{"compound": "SnSSe", "space_group": "P2/m", "system": "+2% strain applied along the [001] axis", "method": "PBE+D3", "theoretical bandgap energy [eV]": 0.65, "experimental value": "SnSSe (alloy, P-3m1): band gap = 1.59 eV (nanostructure, diffuse reflectance)"}
{"compound": "Cd2SSe", "space_group": "P-4m2", "system": "-3% biaxial strain in the (001) plane", "method": "HSE06@PBE", "theoretical bandgap energy [eV]": 1.57}
{"compound": "NbBiCa2O6", "space_group": "Pmm2", "method": "HSE06@PBE", "theoretical bandgap energy [eV]": 2.57}
{"compound": "GaBNP", "space_group": "P3m1", "method": "GW (G0W0 from PBE)", "theoretical bandgap energy [eV]": 1.45}